Calculated properties

Within PET-MAD-S 1.6 (machine-learned potential), B1 ZrC is found to have a cell volume per atom of 13 A^3/atom. Measurements on it find a volume of 12.98 Å³/atom (298 K, diffraction).
Within DFT-r2SCAN, KSc2BiO6 [No. 146] (at p = 8 GPa) (remark: without LO-TO splitting) is found to have a highest phonon wavenumber at q = 0 (without LO–TO splitting) of 727 1/cm.